Simulation summary

We ran DFT-HSE06 on orthorhombic KLaRu$_2$O$_6$ in Imm2, orthorhombic (remark: doubtful: a missing or small moment may come from starting with too little spin, or none) and found that its maximum spin magnetic moment on a single atom is 0.003 Bohr magnetons.
When monoclinic GeSi$_5$N$_8$ in Pm, monoclinic is calculated with DFT-PBE, the static ε$_r$ is 8.5.
We ran DFT-r2SCAN on monoclinic CoCuTe$_4$ in P2$_1$/c, monoclinic and found that its DOS within ~0.4 eV of E$_F$ is 0.351 states/eV per atom.
When tetragonal WMoO$_6$ in P4mm, tetragonal (external pressure of 4.5 GPa) is calculated with DFT (LDA) (remark: doubtful: the gap is so narrow that the bands may be crossed or inverted), the computed E$_g$ (direct) is 0.142 eV.
When hexagonal Ga$_3$V$_3$As$_8$ in P-6, hexagonal is calculated with SevenNet-0 (machine-learned potential), the compression modulus is 19 GPa.
We ran DFT-PBEsol on monoclinic ZrTiO$_4$ in C2/m, monoclinic ((010) plane strained biaxially by +1.5%) and found that its elastic strain energy is 5.905 meV atom⁻¹ and its avg. in-plane stress (+ = tension) is 4.649 GPa.
When inverse perovskite LiBaH$_3$ is calculated with DFT-PBE, the Poisson's ratio (Hill) is 0.108, the v$_L$ (polycrystal) is 4.961 km s⁻¹, the isotropic aggregate V$_S$ is 3.289 km s⁻¹ and the elastic Debye temperature θ$_D$ is 454.5 K.
We ran DFT-PBE on rhombohedral MgFeO$_2$ in R-3m, rhombohedral ([1-100] axis strained uniaxially by +1%) and found that its lattice parameter along the a axis is 3.009 angstrom, its lattice parameter c is 15.14 angstrom, its density is 4.736 g/cm³, its mean NN distance is 2.118 angstrom, its shortest Mg nearest-neighbour distance is 2.098 angstrom and its longest Mg–X distance (X = first-shell neighbor) is 2.112 angstrom.
We ran DFT-PBEsol on trigonal Sn$_5$C in P3m1, trigonal and found that its cell volume per atom is 28.1 Å^3/atom.
We ran PBE+D4 on tetragonal Ga$_2$AlNAs$_2$ in I-4m2, tetragonal and found that its cell volume per atom is 18.6 Å^3/atom.
When CdZn3O4 in Cm (on the lattice of MgZn3O4) is calculated with DFT-PBE, the mean NN distance is 1.971 angstrom and the ⟨d⟩ from the Cd site to its 4 NNs is 2.135 angstrom.
When orthorhombic FeCoPtNi in Pmmm, orthorhombic ((010) plane strained biaxially by +1.2%) is calculated with EAM (force field), the elastic strain energy is 1.093 meV atom⁻¹ and the avg. in-plane stress (+ = tension) is 1.173 GPa.
When orthorhombic GeSi$_4$C in Imm2, orthorhombic ([001] axis strained uniaxially by +2%) is calculated with GFN1-xTB (tight binding), the DOS within ~0.2 eV of E$_F$ is 0.045 states/eV per atom, the elastic strain energy is 2.505 meV atom⁻¹ and the applied uniaxial stress (σ > 0 for tension) is 2.082 GPa.
When orthorhombic PbZrO$_3$ in Amm2, orthorhombic ((001) plane strained biaxially by +2%) is calculated with DFT-PBEsol, the longest Zr–X distance (X = first-shell neighbor) is 2.197 angstrom and the relative change in the (001) interplanar spacing is -1.840 %.
We ran DFT-PBEsol on tetragonal RbInClBr in P4mm, tetragonal and found that its computed electronic band gap is 2.42 eV.
When CuPt-ordered InGaSb$_2$ (+2% (11-20) biaxial strain, out-of-plane dimension fixed) is calculated with PET-OMat-S (machine-learned potential), the elastic strain energy is 7.432 meV atom⁻¹ and the avg. in-plane stress (+ = tension) is 1.699 GPa.
When orthorhombic GeSi$_2$O$_6$ in C222, orthorhombic (external pressure of 9 GPa) is calculated with rev-vdW-DF2, the computed E$_g$ (direct) is 4.574 eV.
We ran PBE+U on rhombohedral PbSc$_2$TiO$_6$ in R32, rhombohedral and found that its hole effective mass (harmonic mean over directions) is 5.126 m₀.
We ran MACE-MPA-0 (machine-learned potential) on trigonal CoNiCuAl$_3$ in P3m1, trigonal (remark: without LO-TO splitting) and found that its maximum zone-center phonon frequency (no LO-TO splitting) is 325 cm^-1.
When trigonal InGaAlAs$_3$ in P3m1, trigonal is calculated with PET-OMat-S (machine-learned potential), the cell volume per atom is 25.6 Å^3/atom.
We ran DFT-PBE on A15 V$_3$Ir and found that its cell volume per atom is 13.7 Å^3/atom. As measured, it has a volume of 13.70 Å³/atom (diffraction).
When SrPbZrTiO6 in P4mm (-1.5% uniaxial strain along [001]) is calculated with MACE-MPA-0 (machine-learned potential), the elastic strain energy is 0.769 meV atom⁻¹ and the applied uniaxial stress (σ > 0 for tension) is -1.281 GPa.
When rhombohedral B$_2$NP in R3m, rhombohedral (Pm site ordering, fraction of unlike pairs = 50%) is calculated with DFT-r2SCAN (remark: doubtful: it includes the strain energy of another functional's geometry), the total-energy difference E − E(ordered R3m) is 0.007 meV atom⁻¹.
We ran DFT (LDA) on a sheet of Ta$_2$W$_2$S$_4$Te$_3$Se and found that its DOS within ~0.2 eV of E$_F$ is 0.631 states/eV per atom.
We ran MACE-MPA-0 (machine-learned potential) on triclinic Mg$_4$SnGeSi$_2$N$_8$ in P1, triclinic and found that its cell volume per atom is 12.1 Å^3/atom.
We ran DFT-r2SCAN on rhombohedral Ni$_3$Se$_2$ ((0001) plane strained biaxially by -1.5%) and found that its cell volume per atom is 14.6 Å^3/atom. In the lab, unstrained Ni3Se2 (R32) shows a volume of 15.22 Å³/atom (diffraction).
When monoclinic Hf$_2$ZrTiO$_8$ in P2, monoclinic is calculated with DFT-PBE, the ΔE$_f$ is -3.40 eV per atom.
We ran PBE+D3(BJ) on Ga2SeS in P-6m2 (remark: without LO-TO splitting) and found that its maximum zone-center phonon frequency (no LO-TO splitting) is 340 cm^-1. Measurements on GaSe0.5S0.5 (alloy, layered hexagonal, P63/mmc) find a highest zone-centre phonon of 340 cm⁻¹ (Raman spectroscopy).
When NiIrZnSi in F-43m (at 6 GPa) is calculated with DFT-PBE, the cell volume per atom is 12.6 Å^3/atom.
When trigonal TaNbS$_3$Se in P3m1, trigonal is calculated with PBE+D3(BJ), the DOS within ~0.2 eV of E$_F$ is 0.820 states/eV per atom.
We ran MACE-MPA-0 (machine-learned potential) on monoclinic MnV$_2$O$_6$ in C2/m, monoclinic and found that its cell volume per atom is 14.5 Å^3/atom.
When tetragonal Cd$_5$S$_2$Se$_2$Te in I-4m2, tetragonal is calculated with PET-OMAD-S+D3(BJ) (machine-learned potential), the cell volume per atom is 26.9 Å^3/atom.